Task: estimate the PBEsol result for tetragonal RuNiSi2 (space group P4/mmm) (remark: without LO-TO splitting).
Answer: highest zone-center phonon 451 cm-1

Q: What does GFN1-xTB (tight binding) give for chalcopyrite Ga2PAs (space group I-42d)?
A: The volume is 23.2 Å³/atom.

Q: What does PET-OMat-S (machine-learned potential) give for hcp Mg (space group P63/mmc)?
A: The volume is 22.7 Å³/atom.
When Mg (P63/mmc) is measured, the volume is 23.79 Å³/atom (diffraction).

Task: estimate the PBE result for monoclinic Ga4Al2N4SbP (space group Cm).
Answer: density 4.506 g/cm³, mean distance to the nearest neighbour 2.017 Å, lattice constant a 14.22 Å, lattice constant b 3.373 Å, lattice constant c 8.426 Å and β of the conventional cell 99.08 °

Task: estimate the RPBE result for tetragonal BaPbTi2O6 (space group I4mm) (remark: doubtful: it includes the strain energy of another functional's geometry).
Answer: formation energy -2.55 eV/atom

Q: What does PW91 give for the (0001) surface plane of 4H-Ge (H-capped slab of thickness 20.0 Å) (remark: doubtful: it includes the strain energy of another functional's geometry)?
A: The surface energy relative to the bulk and H2 molecules is 0.240 J/m².

Q: What does PBE give for the (11-20) surface plane of trigonal NiAgIn3 (space group P3m1) (film thickness 4.6 Å)?
A: The surface energy is 0.59 J/m2.

Q: What does r2SCAN give for a substitutional Mn impurity at the Zr site (site 1 of 2) in monoclinic HfZr2TiSi4 (space group Pm) (on 1 of 8 sublattice sites) (remark: doubtful: it includes the strain energy of another functional's geometry)?
A: The substitution energy is 2.19 eV.

Q: What does PBEsol give for a neutral Ti vacancy (site 1 of 3) in Ba2SrTi3O9 (space group Amm2) (30-atom cell, from the pure elements)?
A: The formation energy is 14.88 eV.

Task: estimate the BLYP result for orthorhombic ZrMo2N3 (space group Cmc21) (remark: doubtful: it includes the strain energy of another functional's geometry).
Answer: formation energy -0.87 eV/atom

Q: What does HSE06+D3(BJ) give for a substitutional N impurity at the C site (site 1 of 5) in trigonal SnC (space group P3m1) (20% N substitution) (remark: doubtful)?
A: The net spin moment of the cell is 0.042 μB and the largest spin moment on one atom is 0.016 μB.

Task: estimate the LDA result for the (110) surface plane of MoPt2-type VNi2 (film thickness 10.3 Å).
Answer: calculated band gap 0.00 eV

Task: estimate the PBE result for the (11-20) surface plane of anti-CdCl2-type Y2C (film thickness 7.2 Å).
Answer: surface energy 1.23 J/m2

Q: What does PBEsol give for the (001) surface plane of rutile-type SiO2 (film thickness 6.7 Å)?
A: The electron affinity is 4.42 eV.
Experimentally, SiO2 (phase not stated) has an electron affinity of 0.9 eV.

Task: estimate the SevenNet-0+D3(BJ) (machine-learned potential) result for monoclinic Sn3S4Se2 (space group C2/m).
Answer: volume 23.6 Å³/atom

Task: estimate the PET-OMat-S (machine-learned potential) result for the (0001) surface plane of ilmenite-type ZnTiO3 (space group R-3) (film thickness 9.2 Å).
Answer: surface energy 0.51 J/m2